Calculated properties

La2FeAlO6 (P4/mmm), at 20 GPa by DFT (PBE) -> lattice constant a 3.712 Å, lattice constant c 7.472 Å, density 7.364 g/cm³, mean distance to the nearest neighbour 2.005 Å, shortest distance from Al to its first shell of neighbours 1.840 Å, longest distance from Al to its first shell of neighbours 1.856 Å
PbSi5C6 (P31m, no. 157) by PBE0@PBE -> calculated smallest direct gap 4.088 eV
PtMn (P4/mmm, no. 123), +1% biaxial strain in the (110) plane by optB88-vdW (remark: not the ground state) -> net moment 2.18 μB per atom
lanthanum orthoferrite (LaFeO3) (R-3c, no. 167), at 3 GPa by DFT (PBEsol) -> volume 11.0 Å³ per atom [experiment: LaFeO3 (Pnma) at ambient pressure: volume = 12.14 Å³/atom (275 K, diffraction)]
tungsten dioxide (WO2) (P6_3/mmc, no. 194) by r2SCAN+rVV10 -> mean electron mass 0.59 electron masses
NbAl (R-3m) by DFT (PBE) -> volume 17.4 Å³ per atom
Ce4AuPdCu2 (Pmmm, no. 47), at 4 GPa by DFT (PBE) -> lattice constant a 4.161 Å, lattice constant b 6.277 Å, lattice constant c 6.244 Å, density 10.09 g/cm³, mean distance to the nearest neighbour 2.922 Å, shortest distance from Pd to its first shell of neighbours 3.075 Å
MnRuAs (P-62m, no. 189), -1% biaxial strain in the (0001) plane by MACE-MPA-0 (machine-learned potential) -> volume 14.8 Å³ per atom [experiment: unstrained MnRuAs (P-62m): volume = 14.76 Å³/atom (diffraction)]
CdZnTe2 (P3m1), -3% biaxial strain in the (0001) plane by DFT (PBEsol) -> energy relative to the unstrained cell 15.74 meV/atom, mean in-plane stress, positive in tension -2.744 GPa
VSi (F-43m, no. 216) by PBE+D2 (remark: doubtful: it includes the strain energy of another functional's geometry) -> energy relative to the Cmmm structure 1413 meV/atom
LaYAl2O6 (R32, no. 155), -1% biaxial strain in the (0001) plane by DFT (PBE) -> volume 10.6 Å³ per atom
Mo2S3Se (P-3m1, no. 164) by GFN1-xTB (tight binding) (remark: doubtful: it relaxed to a cell whose proportions differ from the given one's by over 8%) -> mean electron mass 0.89 electron masses
Cd3HgS2Se2 (Pmm2, no. 25), -1.5% biaxial strain in the (100) plane by B3LYP -> calculated band gap 1.58 eV
B2 PtAl (Pm-3m) by LAK -> volume 14.6 Å³ per atom
IrPtO4 (P-3m1, no. 164), +0.8% biaxial strain in the (0001) plane by DFT (PBEsol) -> density of states within about 0.2 eV of the Fermi level 0.445 states/eV per atom
Pt7Ag (Fm-3m) by PET-OMat-S (machine-learned potential) -> lowest optical phonon at the zone centre (negative if imaginary) 80.13 cm⁻¹
Ni6WO12 (R-3, no. 148) by r2SCAN meta-GGA -> largest spin moment on one atom 1.080 μB
Nb2TiVO8 (Pmmm, no. 47) by DFT (PBE) -> spin polarisation near the Fermi level 54.71 %, largest spin moment on one atom 1.380 μB
monoclinic gallia by PET-OMat-S (machine-learned potential) -> volume 11.0 Å³ per atom [experiment: volume = 10.44 Å³/atom (273 K, diffraction)]
zeta-Nb4C3, -0.5% uniaxial strain along [11-20] by DFT (PBEsol) (remark: doubtful: the cells may differ in a second way, such as a distortion that only some of them made, so their differences needn't come from the stated change) -> volume 12.2 Å³ per atom
lithium metaborate (LiBO2) (P2_1/c, no. 14), -0.75% uniaxial strain along [001] by HSE06@PBE -> calculated smallest direct gap 7.510 eV [experiment: unstrained LiBO2 (P21/c): optical gap = 7.56 eV (vacuum-UV transmission cutoff)]
ScYSi2O7 (C2, no. 5) by r2SCAN meta-GGA -> calculated band gap 5.29 eV
In2AlBi3 (P3m1, no. 156), on the lattice of In2AlSb3 by r2SCAN meta-GGA -> calculated band gap 0.00 eV
SrPb3 (Pm-3m, no. 221), -3% biaxial strain in the (001) plane by LAK -> calculated band gap 0.00 eV [experiment: unstrained SrPb3 (Pm-3m): band gap = 0 eV (a metal, no gap)]